We ran DFT (r2SCAN) on YTaRu2 in Fm-3m and found that its magnetic moment is 0.00 μB per atom. When K2Pd3S4 in Fddd is calculated with r²SCAN+rVV10, the density is 4.27 g/cm³, the energy above competing phases is -13 meV/atom and the cohesive energy is 3.87 eV/atom. We ran r²SCAN, at 300 K with vibrations on hafnium lead carbide MAX phase and found that its volume at 300 K with vibrations by r2SCAN is 18.10 Å³ per atom. We ran G0W0 with spin-orbit coupling on Cs2HgTe in Fm-3m and found that its computed band gap is 2.77 eV. We ran DFT (r2SCAN) on CuHg2InS4 in I-42m and found that its computed band gap is 0.00 eV. We ran DFT (r2SCAN) on zirconium monogermanide in Fm-3m and found that its formation energy is -0.85 eV per atom. When the B2 RhGa(110) surface is calculated with r²SCAN+rVV10, the surface energy is 1.59 J/m². We ran G₀W₀@r²SCAN on cubic lithium zinc antimonide and found that its computed excess of the least direct gap over the band gap by G0W0, before the exciton is 0.09 eV. When interstitial Cl in ν-DyBO3 in P-1 is calculated with the study of a defect (r²SCAN, against HSE06's band edges), the defect's formation energy in mid-gap, under the growth that favours it is 2.33 eV and the interstitial's formation energy in mid-gap, from its element is 1.13 eV. We ran DFT (r2SCAN) on Sc3V2Si3 in P63/mcm and found that its density is 4.00 g/cm³, its energy above competing phases is 25 meV/atom, its cohesive energy is 5.15 eV/atom and its states at Fermi level is 0.29 per eV per atom. We ran DFT (r2SCAN) on TaVI6 in R3 (remark: the magnetic order is undecided) and found that its largest atomic moment is 2.63 μB, its magnetisation is 0.15 T and its lead of parallel spins over the best other order is 1 meV per magnetic atom. When the Fe8Al3(11-20) surface in R-3m is calculated with DFT (r2SCAN), the work function is 4.71 eV. We ran DFT (r2SCAN) on the Nb8Re(100) surface in I4/mmm and found that its surface energy is 2.55 J/m². When Ba2NbF8 in Cm is calculated with DFT (r2SCAN), the magnetic moment is 0.00 μB per atom. We ran DFT-PBEsol on the RbPt5Ge2(001) surface in P4/mmm and found that its surface energy is 0.33 J/m². When LiSrIn4 in Cmcm (face: (0 1 0), rich: In) is calculated with r²SCAN+rVV10, the surface energy of the lowest termination of (010) at the In-rich limit is 0.66 J/m². We ran r²SCAN+rVV10 on a (001)-oriented surface of smithite (AgAsS2) in C2/c and found that its semilocal electron affinity is 3.79 eV and its semilocal ionisation energy is 5.47 eV. When CoHF3 in P2_1/c is calculated with r²SCAN+rVV10, the computed band gap is 1.77 eV. When InSb3Se6 in P21/m is calculated with r²SCAN+rVV10, the density is 5.75 g/cm³, the energy above competing phases is 12 meV/atom and the cohesive energy is 3.10 eV/atom. Experiment gives Ag2BiO3 (Pnn2) an optical gap of 1.25 eV (roughly, at an unstated temperature, by spectroscopic ellipsometry, on a polycrystal). When Ag2BiO3 in Pnn2 is calculated with hybrid DFT (HSE06), the computed least direct gap is 1.65 eV and the computed band gap with spin-orbit coupling is 1.59 eV. We ran hybrid DFT (HSE06) on Lu15BiV16O64 in I-4m2 and found that its computed band gap is 4.08 eV. When Ta2V3Si3 in I4cm is calculated with DFT (r2SCAN), the mean energy of a set of vacancies is 2.11 eV. When Sr20Au7AlO32 in I-42m is calculated with r²SCANh, the magnetic moment is 0.00 μB per atom. When CsNaS in P4/nmm is calculated with r²SCAN+rVV10, the bulk modulus is 25 GPa.